Calculated properties

When TiAg in Pmma, orthorhombic is calculated with HISS, the mean density of states in a window of roughly ±0.2 eV centred on E_F is 0.521 states/eV per atom, the spin polarisation in the vicinity of the Fermi level is -5.34 % and the max. atomic spin moment m_s is 1.431 Bohr magnetons.
We ran HSE06 hybrid DFT on CaSn₂S₃ in P3̄m1, trigonal and found that its calculated energy gap is 0.89 eV.
When Ga₅P₂As₂Sb in I4̄m2, tetragonal is calculated with PET-OMAD-S (machine-learned potential), the elastic constant C44 is 47.76 GPa, the ν_VRH is 0.263, the Vickers hardness (empirical model) is 5.597 GPa, the isotropic aggregate V_P is 4.800 km s⁻¹, the isotropic aggregate V_S is 2.724 km s⁻¹ and the Debye temperature (elastic) is 318.6 K.
We ran HSEsol on CuHg₂GaTe₄ in I4̄2m, tetragonal and found that its calculated energy gap is 0.62 eV.
We ran TPSSh on SrHfO3 in Cmcm (+2% biaxial strain in the (001) plane) and found that its calculated energy gap is 5.00 eV. When unstrained SrHfO3 (cubic perovskite, Pm-3m) is measured, the band gap is 6.1 eV.
When Ba2Rh2Si3Ge3 in C2 (-1.5% uniaxial strain along [001]) is calculated with BEEF-vdW, the mean density of states in a window of roughly ±0.2 eV centred on E_F is 0.432 states/eV per atom, the E_strain is 1.683 meV atom⁻¹ and the σ_uniaxial (tensile > 0) is -1.629 GPa.
We ran r2SCAN meta-GGA on TeSe₃O₁₂ in P2, monoclinic and found that its mean separation ⟨d⟩ between tellurium and its 6 closest neighbors is 1.939 Å and its mean separation ⟨d⟩ between selenium and its 6 closest neighbors is 1.819 Å.
When Nb₃Ni₂ in I4/mmm, tetragonal is calculated with DFT (PBEsol), the E_f is -0.13 eV/atom.
When chalcopyrite LiInS₂ is calculated with GW (G₀W₀@r²SCAN), the calculated energy gap is 3.77 eV. Measurements on LiInS2 (Pna21) find a band gap of 3.56 eV (298 K).
When KNa₃Cu₂As₂ in Pm, monoclinic is calculated with r2SCAN meta-GGA, the volume per atom is 22.6 Å^3/atom.
When CaCd₂ZnS₄ in R3m, rhombohedral (fixed CaCd₂ZnSe₄ cell) is calculated with PET-MAD-S 1.6 (machine-learned potential) (remark: without LO-TO splitting), the highest-frequency Γ mode without LO–TO splitting is 290 cm^-1.
We ran HSE06 hybrid DFT on VRh₃Ga₂ in P4/mmm, tetragonal and found that its lowest optical phonon frequency at Γ (imaginary shown as negative) is 86.53 cm^-1.
When K₂HgSiSe₄ in I4̄2m, tetragonal (-2.4% strain applied along the [001] axis) is calculated with DFT (PBEsol), the lowest optical phonon frequency at Γ (imaginary shown as negative) is 34.66 cm^-1, the average high-frequency dielectric constant is 6.040, the orientationally averaged refractive index in the long-wavelength limit is 2.458 and the double refraction (n_e − n_o) is 0.463.
When LaAuS₂ in P2₁/m, monoclinic (+3.6% strain applied along the [100] axis) is calculated with HSE06 hybrid DFT, the calculated energy gap is 2.29 eV.
We ran N12-SX on Be₂ZnHgS₄ in P4̄2m, tetragonal (biaxially strained by +1% in the (001) plane) (remark: without LO-TO splitting) and found that its highest-frequency Γ mode without LO–TO splitting is 548 cm^-1.
When Zr₂Sn₂PtS₁₀ in P3̄m1, trigonal is calculated with rVV10, the average electron effective mass is 0.58 m_0.
We ran HSE06 hybrid DFT on LuSbS in I4/mmm, tetragonal and found that its lowest optical phonon frequency at Γ (imaginary shown as negative) is -146.9 cm^-1.
We ran DFT (PBEsol) on La₃As₂Se in Immm, orthorhombic and found that its mean density of states in a window of roughly ±0.2 eV centred on E_F is 0.311 states/eV per atom, its G_H is 42.03 GPa, its Young's modulus (Voigt–Reuss–Hill average) is 106.0 GPa, its ν_VRH is 0.261, its isotropic aggregate V_P is 4.521 km s⁻¹ and its isotropic aggregate V_S is 2.572 km s⁻¹.
When AgTl₂TaO₄ in Cm, monoclinic (fixed KTl₂TaO₄ cell) is calculated with HSE06 hybrid DFT, the lowest optical phonon frequency at Γ (imaginary shown as negative) is -29.75 cm^-1.
When In4BPAs4 in Imm2 is calculated with DFT-LDA, the mean density of states in a window of roughly ±0.2 eV centred on E_F is 0.094 states/eV per atom.
When Sn₃Se₂ in I4/mmm, tetragonal is calculated with BEEF-vdW, the volume per atom is 29.7 Å^3/atom.
When SrMg2Zr2O7 in Imm2 is calculated with PBEsol+U, the harmonic average of the effective mass of holes over crystal directions is 1.611 m_0.
When Nb3AlC2 in P63/mmc is calculated with r2SCAN meta-GGA, the volume per atom is 13.4 Å^3/atom.
We ran r²SCAN+D3(BJ) on AsF₃ in Pna2₁, orthorhombic (1.5 GPa) and found that its calculated energy gap is 5.67 eV.
We ran HSE06 hybrid DFT on BaNi₂As₂ in P3̄m1, trigonal (remark: without LO-TO splitting) and found that its highest-frequency Γ mode without LO–TO splitting is 293 cm^-1. Experiment gives BaNi2As2 (tetragonal ThCr2Si2-type, I4/mmm) a highest zone-centre phonon of 235.2 cm⁻¹ (single crystal, 300 K, polarised Raman scattering).
When C in Fd3̄m, cubic (-2.4% strain applied along the [111] axis) is calculated with MACE-MPA-0 (machine-learned potential), the volume per atom is 5.6 Å^3/atom. As measured, unstrained C (Fd-3m) has a volume of 5.67 Å³/atom (323 K, diffraction).
We ran r2SCAN meta-GGA on Ni₅SnSb in P4/mmm, tetragonal and found that its phonon contribution to the basal-plane electrical resistivity at 300 K is 18.82 μΩ-cm, its c-axis ρ_e-ph at 300 K is 12.87 μΩ-cm, its e-ph coupling constant is 0.221 and its electron mean free path (EMFP) at 300 K is 8.836 nm.
When Ba₂RuInO₆ in Fm3̄m, cubic (biaxially strained by +0.5% in the (111) plane) is calculated with DFT (PBEsol) (remark: not the ground state; without LO-TO splitting), the highest-frequency Γ mode without LO–TO splitting is 753 cm^-1.
When SrLa₂Hg₃ in P4/mmm, tetragonal (sheared by +1.5% between the [100] and [001] axes) is calculated with HSE06 hybrid DFT (remark: without LO-TO splitting), the highest-frequency Γ mode without LO–TO splitting is 104 cm^-1.
We ran r2SCAN meta-GGA on ZrV₄W in F4̄3m, cubic (9 GPa) and found that its lowest optical phonon frequency at Γ (imaginary shown as negative) is 162.6 cm^-1.
We ran rev-vdW-DF2 on Sn₃Ge₄C in P3m1, trigonal (3 GPa) and found that its volume per atom is 24.1 Å^3/atom.
When full-Heusler VRu₂Ga is calculated with HSE06 hybrid DFT (remark: doubtful: it includes the strain energy of another functional's geometry), the E_f is -0.74 eV/atom.